Simulation summary

According to PBE, the (101) surface of RuO2 (space group P42/mnm) has an E<sub>vac</sub> − E<sub>F</sub> of 5.18 eV. Experiment gives RuO2 (tetragonal, P42/mnm) a work function of 5.2 eV.

At the r2SCAN+rVV10 level, the (100) surface of NaLiPtGa (space group F-43m) shows an E<sub>vac</sub> − E<sub>F</sub> of 2.91 eV.

At the r2SCAN+rVV10 level, tetragonal Pd2 Si2 Sr1 (001) (space group I4/mmm) shows an E<sub>vac</sub> − E<sub>F</sub> of 1.72 eV.

According to r2SCAN, tetragonal Cs1 Ge1 Ir1 (001) (space group I4/mmm) has an E<sub>vac</sub> − E<sub>F</sub> of 1.71 eV.

According to r2SCAN+rVV10, tetragonal P1 Se1 Zr1 (001) (space group I4/mmm) has an E<sub>vac</sub> − E<sub>F</sub> of 4.66 eV.

At the r2SCAN level, monoclinic Ba2 P1 Pt2 Si1 (101) (space group P2<sub>1</sub>) shows an E<sub>vac</sub> − E<sub>F</sub> of 1.99 eV.

At the r2SCAN+rVV10 level, hexagonal Ba1 Ge2 (100) (space group P6/mmm) shows an E<sub>vac</sub> − E<sub>F</sub> of 3.03 eV.

According to r2SCAN, tetragonal Ba1 Li2 Pt2 (112) (space group I4/mmm) has an E<sub>vac</sub> − E<sub>F</sub> of 3.48 eV.

According to r2SCAN, hexagonal Ac1 Ca1 Ni4 (10-12) (space group P6/mmm) has an E<sub>vac</sub> − E<sub>F</sub> of 3.39 eV.

At the PBE level, the (111) surface of B2 YRh (space group Pm-3m) shows an E<sub>vac</sub> − E<sub>F</sub> of 3.32 eV.

At the r2SCAN+rVV10 level, Zr<sub>2</sub>AlN MAX phase (10-12) shows an E<sub>vac</sub> − E<sub>F</sub> of 3.48 eV.

At the PBE level, CsCl-type YPd (110) shows an E<sub>vac</sub> − E<sub>F</sub> of 3.22 eV.

According to r2SCAN+rVV10, tetragonal Si2 Th1 (001) (space group I4<sub>1</sub>/amd) has an E<sub>vac</sub> − E<sub>F</sub> of 4.45 eV.

At the r2SCAN level, cubic Pa1 Ru2 Y1 (110) (space group Fm-3m) shows an E<sub>vac</sub> − E<sub>F</sub> of 3.38 eV.

At the PBE level, antiperovskite La<sub>3</sub>InO (111) (space group Pm-3m) shows an E<sub>vac</sub> − E<sub>F</sub> of 3.16 eV.

At the PBE level, hexagonal Li1 Pt1 (0001) (space group P6<sub>3</sub>/mmc) shows an E<sub>vac</sub> − E<sub>F</sub> of 2.59 eV.

According to r2SCAN, the (301) surface of Y2MgNi2 (space group P4/mbm) (no spin) has an E<sub>vac</sub> − E<sub>F</sub> of 3.16 eV.

According to r2SCAN+rVV10, orthorhombic In1 Pd4 Sb3 (100) (space group Imm2) has an E<sub>vac</sub> − E<sub>F</sub> of 4.69 eV.

According to PBE, tetragonal Ba1 Mg2 Si2 (112) (space group I4/mmm) has an E<sub>vac</sub> − E<sub>F</sub> of 3.60 eV.

According to PBE, cubic Ba1 Ge1 Pt1 (110) (space group P2<sub>1</sub>3) has an E<sub>vac</sub> − E<sub>F</sub> of 2.34 eV.

At the r2SCAN+rVV10 level, the (10-12) surface of ZrBeSi (space group P63/mmc) shows an E<sub>vac</sub> − E<sub>F</sub> of 4.47 eV.

At the r2SCAN+rVV10 level, hexagonal Ba1 Be1 Si1 (10-12) (space group P6<sub>3</sub>/mmc) shows an E<sub>vac</sub> − E<sub>F</sub> of 2.79 eV.

At the r2SCAN level, the (100) surface of Ba2PtHg (space group Fm-3m) shows an E<sub>vac</sub> − E<sub>F</sub> of 2.31 eV.

According to r2SCAN, the (111) surface of Hf2GaSb3 (space group P-4m2) has an E<sub>vac</sub> − E<sub>F</sub> of 4.44 eV.

According to r2SCAN, orthorhombic Ir2 Si1 (111) (space group Pnma) has an E<sub>vac</sub> − E<sub>F</sub> of 5.10 eV.

At the r2SCAN+rVV10 level, orthorhombic Ge1 Hf1 Pd1 (101) (space group Pnma) shows an E<sub>vac</sub> − E<sub>F</sub> of 4.10 eV.

According to PBE, tetragonal La3 Sn1 (112) (space group I4/mmm) has an E<sub>vac</sub> − E<sub>F</sub> of 3.09 eV.

According to PBEsol, monoclinic Ag11 As1 (001) (space group C2/m) has an E<sub>vac</sub> − E<sub>F</sub> of 4.58 eV.

According to r2SCAN, Au (110) has an E<sub>vac</sub> − E<sub>F</sub> of 5.01 eV. Measurements on the (110) surface of Au (Fm-3m) find a work function of 5.28 eV (fcc, (110) 1x2 reconstructed, (110) face, UPS secondary electron cut-off).

According to r2SCAN+rVV10, cubic Be5 Pt1 (100) (space group F-43m) has an E<sub>vac</sub> − E<sub>F</sub> of 4.70 eV.

At the r2SCAN+rVV10 level, the (001) surface of ThCr2Si2-type SrPd2Sb2 (space group I4/mmm) shows an E<sub>vac</sub> − E<sub>F</sub> of 2.70 eV.

At the PBE level, hexagonal Ga2 Y1 (10-11) (space group P6/mmm) shows an E<sub>vac</sub> − E<sub>F</sub> of 4.05 eV.